Task: estimate the r2SCAN result for the (100) surface of intermetallic CaCu₂Al₂ in P4/nmm, #129 (6.2 Å film).
Answer: average nearest-neighbor distance 2.548 Å, film thickness t from the outermost nuclear positions 4.534 Å and shortest interatomic contact 2.336 Å

Q: What does PBEsol give for Ba3PbMg2F12 in Amm2?
A: The mixing energy relative to Ba₂MgF₆ and Pb₂MgF₆ in the I4/mmm structure is -15.59 meV/atom and the hole conductivity effective mass (directional harmonic mean) is 1.953 mₑ.

Task: estimate the PBEsol result for Mn3Fe6SiGe2 in Immm.
Answer: V/N 11 Å3/atom

Task: estimate the r2SCAN result for Nb7Ru6B8 in P6/m.
Answer: unit cell dimension a 9.546 Å and cell length c 3.112 Å

Q: What does Stillinger-Weber (force field) give for ZnCd₅Se₃S₃ in Pm, #6?
A: The bulk modulus B is 60 GPa.

Task: estimate the PBEsol result for W incorporated on the vanadium sublattice (W_V) in intermetallic ZrVAg in P4/nmm, #129 (1 in 8).
Answer: D(E) averaged from about 0.4 eV below to about 0.4 eV above EF 0.863 states/eV per atom

Task: estimate the PBEsol result for Co incorporated on the Rh sublattice (CoRh) in yttrium ruthenium rhodium carbide (YRuRh₂C) in Cmmm, #65 (1 in 12).
Answer: D(E) averaged from about 0.4 eV below to about 0.4 eV above EF 0.540 states/eV per atom, spin polarization near EF -4.81 %, net spin magnetisation per cell 0.910 μ_B and largest on-site spin moment 0.590 μ_B

Task: estimate the r2SCAN result for the (001) surface of perovskite YCrO₃ (10.4 Å film) (remark: not the ground state).
Answer: largest on-site spin moment 2.822 μ_B

Task: estimate the optB86b-vdW result for a neutral As-site vacancy (VAs) (next to 2 Bi and 4 Sb) in BiSbAs₂ in Pm, #6 (32-atom cell).
Answer: D(E) averaged from about 0.4 eV below to about 0.4 eV above EF 0.241 states/eV per atom

Task: estimate the r2SCAN+rVV10 result for the (10-10) surface of Sc3AgIn2 in P-3m1 (8.5 Å film).
Answer: γ_surf 1.4 J/m^2

Task: estimate the r2SCAN+D3(BJ)-ATM result for Ti4AuAsN2 in P-6m2.
Answer: V/N 13 Å3/atom

Task: estimate the rVV10+SOC result for the (001) surface of intermetallic NbAu₂ in I4/mmm, #139 (6.0 Å film).
Answer: electron work function 4.8 eV

Q: What does r2SCAN give for intermetallic Co₄Pd₃Ni₃ in P3m1, #156?
A: The bulk modulus B is 198 GPa.

Q: What does PBEsol give for the (100) surface of neodymium rhodium germanide (NdRh₂Ge₂) in I4/mmm, #139 (6.2 Å film)?
A: The average nearest-neighbor distance is 2.547 Å, the film thickness t from the outermost nuclear positions is 4.273 Å and the shortest interatomic contact is 2.379 Å.

Task: estimate the PBEsol result for Hf₂Zr₅TaON₇ in P1, #1 (far pair) (remark: doubtful: the reference from which the result counts may be unsound).
Answer: E_int of the pair (< 0 for attraction) 0.260 eV

Task: estimate the r2SCAN+SOC result for D022 TiAl₃ in I4/mmm, #139.
Answer: D(E) averaged from about 0.4 eV below to about 0.4 eV above EF 0.419 states/eV per atom

Q: What does r2SCAN give for Cu substituting for Ag in RhPtAg in P4/nmm (12.5% Cu)?
A: The unit cell dimension a is 2.751 Å, the cell length c is 11.99 Å, the doped-site bond distance d_avg, averaged over the 12 nearest neighbours is 2.822 Å and the atomic volume change ΔΩ/Ω0 is -1.251 %.

Q: What does LDA give for Fe incorporated on the Au sublattice (FeAu) in NiAs-type AuSn (1 in 16)?
A: The D(E) averaged from about 0.4 eV below to about 0.4 eV above EF is 0.408 states/eV per atom, the spin polarization near EF is -19.79 %, the net spin magnetisation per cell is 2.397 μ_B and the largest on-site spin moment is 2.407 μ_B.

Q: What does PET-MAD-S 1.6 (machine-learned potential) give for Bi incorporated on the Se sublattice (BiSe) (next to 2 Pb and 4 Sn) in lead tin selenide (PbSnSe₂) in P-1, #2 (1 in 12)?
A: The substitutional energy is 1.6 eV.

Q: What does HSE06 give for the (110) surface of hafnium molybdenum nitride (HfMoN) in P4/nmm, #129 (9.0 Å film) (remark: doubtful: it includes the strain energy of another functional's geometry)?
A: The γ_surf is 2.2 J/m^2.

Task: estimate the HSE06 result for the (110) surface of intermetallic Co₃PdNi₂ in P4/mmm, #123 (3.5 Å film).
Answer: calculated E_gap 0.0 eV

Task: estimate the HSE12 result for the (010) surface of Ba2MgAl2As4 in C2/m (8.1 Å film).
Answer: calculated smallest valence-to-conduction band gap at the same k-point 0.889 eV

Task: estimate the r2SCAN result for W substituting for Ge in kesterite Cu2ZnGeS4 in I-4 (1 in 4).
Answer: net spin magnetisation per cell 2 μ_B and largest on-site spin moment 1.105 μ_B

Task: estimate the PET-OMat-S (machine-learned potential) result for Ti₄SnPN₂ in P-6m2, #187.
Answer: V/N 13 Å3/atom

Task: estimate the PBEsol result for intermetallic NiBi₂ in Pa-3, #205.
Answer: D(E) averaged from about 0.4 eV below to about 0.4 eV above EF 0.517 states/eV per atom

Experiment gives CuBS2 (I-42d) an optical gap of 3.61 eV (at an unstated temperature, by diffuse reflectance, on a powder).
Q: What does HSE06 give for Sb incorporated on the Cu sublattice (SbCu) in CuBS₂ in I-42d, #122 (1 in 8) (remark: doubtful)?
A: The calculated maximum gap around the Fermi energy is 0.819 eV.

Task: estimate the r2SCAN result for zirconium titanium nitride (Zr₅Ti₂N₇) in R-3m, #166.
Answer: D(E) averaged from about 0.4 eV below to about 0.4 eV above EF 0.349 states/eV per atom

Task: estimate the HSE06 result for a neutral interstitial H atom (Hᵢ) in CsVS₂O₈ in P-3, #147 (36-atom cell).
Answer: calculated HOMO-LUMO gap 0.172 eV, net spin magnetisation per cell 7 μ_B and largest on-site spin moment 2.056 μ_B

Q: What does HSE12s give for the (11-20) surface of potassium calcium bismuth iodide (KCaBiI₆) in P312, #149 (15.8 Å film)?
A: The electron affinity χ is 4.0 eV.

Task: estimate the r2SCAN result for η2-AlCu in C2/m, #12.
Answer: D(E) averaged from about 0.4 eV below to about 0.4 eV above EF 0.196 states/eV per atom

Q: What does optB88-vdW give for U₄B₃C₅ in Pmm2, #25?
A: The D(E) averaged from about 0.4 eV below to about 0.4 eV above EF is 1.219 states/eV per atom.

Q: What does PBEsol give for the (311) surface of L12 MnPt₃ in Pm-3m, #221 (4.7 Å film)?
A: The calculated E_gap is 0.0 eV.